Compound, Symmetry, Case, experiment, Functional, Energy of formation [eV per atom]
spiroffite (Mn2Te3O8), -, -, -, r²SCAN, -1.40
NaBa3TaO6, R-3c, -, -, HSE06, -2.80
ordered Ga0.75Al0.25N, P-4m2, -, -, r²SCAN, -0.89
CaMg7Hg8O16, C2/m, -, -, r²SCANh, -1.70
Y31MoAg32, Im-3m, -, -, r²SCAN, -0.28
KSi2N3, Cmc21, -, -, r²SCAN, -1.11
ordered Hf0.125Zr0.875, P-6m2, -, -, r²SCAN, 0.01
Zr3Ga3C5, P63/mmc, -, -, r²SCAN, -0.36
Ag16BiAl15Se8S24, P1, -, -, r²SCANh, -0.86
Cu2SiTe2S, Cmc21, -, -, r²SCAN, -0.19
Y2CuSi, Amm2, -, -, r²SCAN+rVV10, -0.60
Nd3FeO6, Cmc21, -, -, HSE06, -3.08
BiInO2, P63/mmc, -, -, PBEsol, -1.26
NdHfSbO6, P312, -, -, r²SCAN, -2.92
Y16Bi15RuO48, P1, -, -, r²SCAN, -2.50
CaAg2Bi2, P4/nmm, -, -, r²SCAN+rVV10, -0.26
Al2CTe, I-42d, -, -, HSE06, -0.25
gadolinium oxyorthosilicate (Gd2SiO5), Pnma, -, -, r²SCAN, -3.48
Zn8Ga15Ge8SbN32, I-4, -, -, r²SCANh, -0.42
HfZr8Nb7C16, P-1, -, -, r²SCAN, -0.87
Sr3Ir, Pnma, -, -, optB86b-vdW, -0.19
CaNb2O6, Pm-3, -, "CaNb2O6 (Pbcn): formation enthalpy -2664 kJ/mol (powder, 298.15 K)", HSE06, -2.86
MnSn2Te4, R-3m, -, -, r²SCAN+rVV10, -0.34
CaBi2Te4, R-3m, -, -, r²SCAN+rVV10, -0.72
α-BFO, -, -, -, r²SCAN+rVV10, -1.54
Ba2AgO2Cl2, I4/mmm, -, -, r²SCAN+rVV10, -2.31
CuIn3Sb2Te2, P-4m2, -, -, r²SCAN+rVV10, -0.26
Ga7Al8Sb17, P1, spin-restricted, -, HSEsol, -0.18
Hg27SeS26, F-43m, -, -, HSEsol, -0.27
RuVTe3, P21/m, -, -, r²SCAN+rVV10, -0.24
ordered Ba0.875Sr0.125Cu3O4, Fmmm, -, -, r²SCAN+U, -1.36
Hf2TiO6, P42/mnm, -, -, HSE06, -3.44